Calculated properties

[r²SCAN] Sc3AsS (Pnma): shear modulus = 64 GPa, Young's modulus E = 158 GPa
[r2SCAN+rVV10] MgS₂Zn (Pna2₁): volume = 20.9 Å³ per atom
[r2SCAN+rVV10] GaKTe₂ (I4̄2d), (110) face: IP = 4.93 eV
[HSE] N₂SiSr (P2₁/c): theoretical electronic band gap = 4.08 eV [experiment: band gap = 4.2 eV (powder, diffuse reflectance)]
[r²SCAN] BaHf(BO3)2 (R-3): bulk modulus = 100 GPa
[r2SCAN+rVV10] AlC₂Nb₃ (P6₃/mmc): theoretical density = 6.83 g/cc, ΔE vs. competing phases = -2 meV per atom, crystal binding energy relative to isolated atoms = 7.24 eV per atom, N(E_F) = 0.23 per eV per atom
[r²SCAN] OTi₂Zr (Cmmm), (021) face (remark: on (021), next to Ti and Zr): r2SCAN dissociative adsorption energy of H₂ (adjacent fragments) = -2.37 eV
[RPBE against the same mixture relaxed again] Cu₂GeTe₃ (copper germanium telluride) (Imm2), compare: mixture: E_RPBE(compound) − E_RPBE(competing-phase mixture) = 11 meV per atom
[r2SCANh] GaLaTe₂ (Cmcm): net spin moment = 0.00 μB/atom
[HSEsol] As₁₆MgSn₈Zn₇ (I4̄): net spin moment = 0.00 μB/atom
[r²SCAN] PtSn₂ (Pnnm): shear modulus = 26 GPa, Young's modulus E = 71 GPa
[r²SCAN] Be₂MnPt (Fm3̄m), (110) face: surface energy γ = 1.97 J/m2
[a search for surface states (r2SCAN+rVV10)] AgCd₂GaSe₄ (Cm): theoretical E_g(surface, semilocal) = 0.12 eV
[G0W0 from r2SCAN] In(OH)₃ (indium hydroxide) (R3̄), start: r²SCAN: minimum over k of E_c(k) − E_v(k) in r2SCAN-based G0W0 = 5.78 eV, E_g,dir − E_g (G0W0 on r2SCAN) = 0.14 eV [experiment: In(OH)3 (Im-3): band gap = 5.17 eV]
[r2SCAN+rVV10] Ti3N (R-3c): equilibrium crystal shape (ECS) elongation = 1.09, flatness of the Wulff polyhedron = 1, area fraction of the dominant facet family in the Wulff shape = 51 %, area-averaged γ of the equilibrium crystal shape (ECS) = 2.557 J/m2, ΔE_f (5 nm particle) = -0.828 eV per atom, sphericity of the Wulff shape = 0.96
[r2SCAN+rVV10] AgCuZnSiTe4 (I-4): volume = 27.8 Å³ per atom